Calculations on diamond cubic Pb with rev-vdW-DF2 yield a cell volume per atom of 43.0 Å³/atom. In experiments on Pb (Fm-3m), the volume is 30.32 Å³/atom (diffraction). With AM05, we obtain for SiGe$_{5}$P$_{8}$ [No. 6] (at 1.5 gigapascals) a cell volume per atom of 21.9 Å³/atom.